First-principles data

We ran MACE-MPA-0 (machine-learned potential) on rhombohedral Ba3Sc4O9 (space group R-3) and found that its bulk modulus B is 120 GPa. When rock-salt YSe (space group Fm-3m) is calculated with BLYP, the bulk modulus B is 70 GPa. In experiments on it, the bulk modulus is 82 GPa. We ran MEAM (force field) on CrCo8 (space group I4/mmm) and found that its bulk modulus B is 195 GPa. We ran DFT (PBEsol) on MoIr3Pt2 (space group C2/m) and found that its bulk modulus B is 340 GPa. When cubic Cd3GeTe4 (space group Pm-3m) is calculated with HSE06 hybrid DFT, the bulk modulus B is 53 GPa. When tetragonal KSrBi (space group P4/nmm) is calculated with DFT (PBEsol), the bulk modulus B is 15 GPa. When LiH3NCl (space group P21) is calculated with MACE-MPA-0+D3(BJ) (machine-learned potential), the bulk modulus B is 20 GPa. We ran r2SCAN+rVV10 on monoclinic ZrTaSnSe6 (space group Cm) (at the lattice parameters of ZrTaSnS6) and found that its bulk modulus B is 71 GPa. We ran SevenNet-l3i5 (machine-learned potential) on trigonal Nb2Ti4Ta3 (space group P-3m1) and found that its bulk modulus B is 144 GPa. When trigonal HfMoSe3Te (space group P3m1) is calculated with r2SCAN+rVV10, the bulk modulus B is 37 GPa. When inverse spinel MgFe2O4 (space group Imma) is calculated with SevenNet-l3i5 (machine-learned potential), the bulk modulus B is 130 GPa. When MgFe2O4 (spinel, Fd-3m) is measured, the bulk modulus is 170.5 GPa (300 K, powder XRD equation of state). We ran r2SCAN meta-GGA on GaAl4BSb6 (space group P3m1) and found that its bulk modulus B is 59 GPa. We ran DFT-LDA on C5Cl2BrI2N (space group P21/c) and found that its bulk modulus B is 15 GPa. We ran r2SCAN meta-GGA on cubic TaFe4Zn (space group F-43m) and found that its bulk modulus B is 173 GPa. We ran PET-OMAD-S (machine-learned potential) on AuCu3-type LaPd3 and found that its bulk modulus B is 235 GPa. When Al6P4SbAs (space group C222) is calculated with PET-OMAD-S (machine-learned potential), the bulk modulus B is 73 GPa.